When Na4Cr4PAs3 [Pmm2] (+0.8% uniaxial strain along [001]) is calculated with PBEsol, the density of states within about 0.4 eV of the Fermi level is 0.530 states/eV per atom, the spin polarisation near the Fermi level is -11.22 %, the largest spin moment on one atom is 2.050 μB, the energy relative to the unstrained cell is 0.257 meV/atom and the uniaxial stress, positive in tension is 0.422 GPa.
We ran LAK on perovskite RbMnF$_3$ and found that its net magnetic moment is 0.00 μB per atom.
When tetragonal ZrOS [P4/nmm] (-1% biaxial strain in the (001) plane) is calculated with PBE, the volume is 13.7 Å³ per atom. When unstrained ZrOS (P213) is measured, the volume is 15.40 Å³/atom (diffraction).
When MgZr$_2$N$_3$Br [P4/mmm, no. 123] is calculated with PBEsol, the lowest optical phonon at the zone centre (negative if imaginary) is 42.31 cm⁻¹.
When ZnTe [P6$_3$mc, no. 186] ((0001)-plane biaxial strain: -1%) is calculated with PBEsol, the lattice constant a is 4.248 Å, the lattice constant c is 21.18 Å, the density is 5.808 g/cm³, the mean distance to the nearest neighbour is 2.614 Å, the shortest distance from Zn to its first shell of neighbours is 2.614 Å and the longest distance from Zn to its first shell of neighbours is 2.631 Å. Experiment gives unstrained ZnTe (cubic, F-43m) a density of 5.636 g/cm³ (single crystal, 298 K).
We ran LDA on RuMo$_2$Si$_6$ [P$\bar{3}$m1, no. 164] (remark: doubtful: it includes the strain energy of another functional's geometry) and found that its formation energy is -0.16 eV per atom.
We ran AM05 on CdMnO2 [R-3m] (remark: doubtful) and found that its density of states within about 0.2 eV of the Fermi level is 0.167 states/eV per atom and its spin polarisation near the Fermi level is 84.80 %.
We ran PBE on ordered SnS$_{1.75}$Se$_{0.25}$ [R3m, no. 160] (uniaxially strained by +1.5% along [1$\bar{1}$00], zero transverse strain) and found that its energy relative to the unstrained cell is 1.141 meV/atom and its uniaxial stress, positive in tension is 1.043 GPa.
When half-Heusler TiCoSb [F-43m] is calculated with r2SCAN, the hole mass (harmonic mean over directions) is 0.706 m_e. When it is measured, the hole mass is 1.9 m_e (half-Heusler C1b, single crystal, heavy holes, ARPES).
When Sc$_2$InAl$_3$N$_6$ [Cm, no. 8] is calculated with PBEsol, the mean electron effective mass is 0.55 electron masses.
When rutile NbO2 [P42/mnm] is calculated with PBE, the density of states within about 0.2 eV of the Fermi level is 0.520 states/eV per atom.
We ran revTPSS on fluorite TiO2 [Fm-3m] (remark: doubtful: it includes the strain energy of another functional's geometry) and found that its energy relative to the C2/m structure is 205.1 meV/atom.
We ran PBEsol on AuTaN$_2$ [R$\bar{3}$m, no. 166] (remark: doubtful: it includes the strain energy of another functional's geometry) and found that its formation energy is -0.72 eV per atom.
When AgCu$_4$As$_3$S$_4$ [Pm, no. 6] (under an applied pressure of 8 GPa) is calculated with PBE, the longest distance from S to its first shell of neighbours is 2.487 Å and the change in volume is -13.08 %.
When rutile GeO2 [P42/mnm] (+1% biaxial strain in the (001) plane) is calculated with PBE (remark: doubtful), the mean electronic relative permittivity is 4.606 and the long-wavelength refractive index (mean over directions) is 2.146. Experiment gives unstrained GeO2 (P42/mnm) an electronic permittivity of 4.1 (in the basal plane). Experiment gives unstrained GeO2 (tetragonal, rutile, P42/mnm) a refractive index of 2.05.
When CdInAlO$_4$ [R3m, no. 160] is calculated with PBE, the lattice constant a is 3.362 Å, the lattice constant c is 27.27 Å, the density is 5.940 g/cm³, the mean distance to the nearest neighbour is 2.018 Å, the shortest distance from Al to its first shell of neighbours is 1.857 Å and the longest distance from Al to its first shell of neighbours is 1.942 Å.
When ordered Mg$_{0.5}$Zn$_{0.5}$F$_2$ [Cmmm, no. 65] (sheared by +3% between the [010] and [001] axes) is calculated with PBE, the calculated band gap is 4.77 eV.
When KF [Fm$\bar{3}$m, no. 225] (uniaxially strained by +2% along [001], zero transverse strain) is calculated with GW (G0W0@LDA), the calculated smallest direct gap is 10.09 eV. Measurements on unstrained KF (NaCl structure, Fm-3m) find a band gap of 11.0 eV (approximate value).
When NbSbBr [P3m1, no. 156] (+1% (0001) biaxial strain, out-of-plane dimension fixed) is calculated with PBE+D3(BJ), the density of states within about 0.2 eV of the Fermi level is 0.758 states/eV per atom, the mean Fermi velocity is 3.290 10⁵ m/s, the energy relative to the unstrained cell is 2.503 meV/atom and the mean in-plane stress, positive in tension is 1.659 GPa.
We ran PBE on Ta$_3$V$_8$W [R3m, no. 160] ((0001)-plane biaxial strain: +1.2%) and found that its lattice constant a is 5.077 Å, its lattice constant c is 24.27 Å, its density is 10.43 g/cm³, its mean distance to the nearest neighbour is 2.633 Å, its shortest distance from V to its first shell of neighbours is 2.483 Å and its longest distance from V to its first shell of neighbours is 2.544 Å.
When ordered MgSn$_{0.5}$Ge$_{0.5}$O$_3$ [R3, no. 146] (under an applied pressure of 4 GPa) is calculated with revPBE+D3(BJ), the volume is 10.5 Å³ per atom.
When CsAgO [I4/mmm, no. 139] (initial space group I$\bar{4}$m2) is calculated with PBEsol, the formation energy is -0.82 eV per atom.
When CuGaSe$_2$ [P6$_3$/mmc, no. 194] ((0001)-plane biaxial strain: -3%) is calculated with PBEsol, the calculated band gap is 0.00 eV. When unstrained CuGaSe2 (chalcopyrite, I-42d) is measured, the band gap is 1.68 eV.
We ran PBEsol on ordered Hf$_{0.5}$Zr$_{0.5}$SiO$_4$ [Pmm2, no. 25] (lattice parameters set to HfZrTi$_2$O$_8$ values) and found that its calculated band gap is 1.35 eV.
We ran PBE on Li$_2$RhNi$_2$C$_2$ [Pbam, no. 55] and found that its lattice constant a is 5.309 Å, its lattice constant b is 9.357 Å and its lattice constant c is 2.725 Å.
When B11 TiAg is calculated with r2SCAN+SOC, the density of states within about 0.2 eV of the Fermi level is 0.399 states/eV per atom and the mean Fermi velocity is 4.540 10⁵ m/s.
We ran LAK on MnCdTe$_2$ [R3m, no. 160] (lattice parameters set to MnHgTe$_2$ values) and found that its largest spin moment on one atom is 4.403 μB.
We ran PET-OMAD-S+D3(BJ) (machine-learned potential) on a two-dimensional (2D) nanosheet of SnPtSe$_4$ (+1.2% in-plane uniaxial strain perpendicular to the shortest lattice vector) (remark: without LO-TO splitting) and found that its highest zone-center phonon frequency is 234 cm⁻¹.
When ZrWTi$_2$N$_4$ [P$\bar{3}$m1, no. 164] (sheared by +2.25% between the [1$\bar{1}$00] and [11$\bar{2}$0] axes) is calculated with PBEsol, the calculated band gap is 0.00 eV.
We ran mBJ on LuYSi2O7 [C2/c] and found that its hole mass (harmonic mean over directions) is 3.175 m_e.
When Na$_6$ZnGa$_2$ [C2/m, no. 12] (lattice parameters set to Na$_6$ZnSn$_2$ values) is calculated with RPBE, the calculated band gap is 0.00 eV.
When ZnGeO$_3$ [C2/c, no. 15] is calculated with PBE, the shortest distance from O to its first shell of neighbours is 1.771 Å and the longest distance from O to its first shell of neighbours is 2.136 Å.